Calculated properties

Formula, System, Method, Calculated smallest direct gap [eV], experiment
rhombohedral double perovskite TaBiBa2O6, pressurized to 6 GPa, HSE06@PBE, 3.604, "TaBiBa2O6 (R-3): band gap = 3.2 eV (film, 40 nm, optical absorption)"